Calculated properties

We ran r2SCAN on La4Ag2PbGa [#166] (uniaxial [11-20] strain of +1.2%) and found that its lattice parameter c is 26.70 Å, its volumetric mass density is 7.536 g/cc, its average nearest-neighbour interatomic distance is 3.246 Å, its d_min(Ag–first shell) is 3.238 Å, its longest Ag–X distance (X = first-shell neighbor) is 3.902 Å and its ⟨ε_⊥⟩ is -0.457 %.
Experiment gives Cu2HgGeS4 (high-temperature orthorhombic, Pmn21) at ambient pressure a band gap of 1.6 eV. When wurtzite-stannite Cu2HgGeS4 [Pmn21] (at 4 GPa) is calculated with HSE06, the calculated electronic band gap is 1.45 eV.
When C6H14N2 [#14] (+2.25% isotropic strain within the (001) plane) is calculated with r2SCAN+D3(BJ), the calculated electronic band gap is 4.89 eV.
When Hf3S5Te [#157] is calculated with rev-vdW-DF2, the calculated minimum direct energy gap is 1.128 eV.
Measurements on unstrained Tl3AsS3 (R3m) find a volume of 26.41 Å³/atom (diffraction). When Tl3AsS3 [#160] (-1.6% isotropic strain within the (0001) plane) is calculated with LDA, the atomic volume is 23.9 A^3/atom.
When SrFe2O6 [#193] is calculated with PBEsol (remark: not the ground state), the bulk modulus K is 113 GPa.
We ran OFR2 on IrRhSi2 [#11] (+1% isotropic strain within the (010) plane) and found that its elastic strain energy is 2.580 meV atom⁻¹ and its average in-plane stress (tensile positive) is 3.067 GPa.
We ran r2SCAN on Hf4Ru5Zn [#123] (5 GPa) and found that its relative volume change is -2.282 %.